First-principles data

| compound | space group | system | functional | remark | volume [A^3/atom] | lab value |
|---|---|---|---|---|---|---|
| HfSe | No. 109 | - | DFT-PBEsol | - | 18.8 | - |
| MoFr2OI5 | No. 107 | -1.5% uniaxial deformation along [110] | DFT-PBEsol | not the ground state | 40.7 | - |
| La6As2PSb3 | No. 12 | - | DFT (r2SCAN) | - | 32.1 | - |
| In2Sb2S3Te3 | No. 166 | - | HSE06+D3(BJ) | - | 25.4 | - |
| Ba4SbCl5 | Immm | - | hybrid DFT (HSE06) | - | 38.4 | - |
| Mg2AgAl | P63/mmc | - | DFT-PBEsol | - | 19.0 | - |
| Ga4B2As3Sb3 | No. 156 | +1.5% equibiaxial strain in (0001) | PBEsol+D3(BJ) | - | 22.3 | - |
| AuPt | No. 51 | - | PET-OMAD-S (machine-learned potential) | - | 16.0 | - |
| SnGaCa2 | No. 123 | - | DFT-PBEsol | - | 25.7 | - |
| L12 YAl3 | No. 221 | - | rev-vdW-DF2 | - | 19.2 | - |
| Pb2SnSiO8 | No. 71 | - | DFT (LDA) | - | 11.7 | - |
| PbTiO3 | Imma | - | PET-MAD-S 1.6 (machine-learned potential) | - | 12.2 | PbTiO3 (P4mm): volume 12.67 Å³/atom (158 K, diffraction) |
| RhAg2O2F | No. 164 | - | DFT (r2SCAN) | - | 12.6 | - |
| RuAsTe | No. 14 | - | rev-vdW-DF2 | - | 20.6 | - |
| Be3HgTe4 | P-43m | -1.5% biaxial strain in the (110) plane | PET-OMAD-S (machine-learned potential) | - | 24.5 | - |
| wurtzite cadmium monoxide | - | - | hybrid DFT (HSE06) | - | 16.3 | CdO (Fm-3m): volume 12.94 Å³/atom (diffraction) |
| In4NP2As | R3m | at 2 GPa | GFN1-xTB (tight binding) | - | 23.7 | - |
| CsNaLiLaI6 | R3 | - | DFT (r2SCAN) | - | 43.7 | - |
| Ga2AuAgSe4 | No. 10 | - | MACE-MPA-0+D3(BJ) (machine-learned potential) | - | 28.6 | - |
| Ga2Cu2ScMg | No. 164 | - | DFT (r2SCAN) | - | 16.0 | - |
| CsHF | C2/m | +0.75% uniaxial strain along [100] | PET-OMAD-S (machine-learned potential) | - | 22.7 | - |
| Al4Ni | No. 166 | - | EAM (force field) | - | 15.6 | - |
| Ba2HfS2Se2 | I4/mmm | +2.4% biaxial strain in the (001) plane | PET-OMat-S (machine-learned potential) | - | 30.3 | - |
| GaInMgO4 | No. 160 | -2% equibiaxial strain in (0001) | DFT-PBEsol | - | 11.4 | - |